Simulation summary

HSE06@PBE predicts that a two-dimensional crystal of Ge2 Se1 Te1 (No. 11) (layer number N = 1) has a theoretical band gap Eg of 0.89 eV.

r²SCAN0 predicts that chalcopyrite AgGaSe2 has a theoretical band gap Eg of 2.13 eV. Experimentally, AgGaSe2 (I-42d) has a band gap of 1.83 eV.

PBE+D3 predicts that Al1 B2 P3(11-20) (No. 156) (8.5 Å thick film) has a theoretical band gap Eg of 0.48 eV.

DFT (LDA) gives TiO2-II(100) (No. 60) (4.5 Å thick film) a theoretical band gap Eg of 3.07 eV. Experiment gives TiO2 (Pbcn) an optical gap of 3.18 eV (nanostructure, roughly, taken as an indirect gap, at an unstated temperature, by EELS and diffuse reflectance, on a nanocrystalline powder).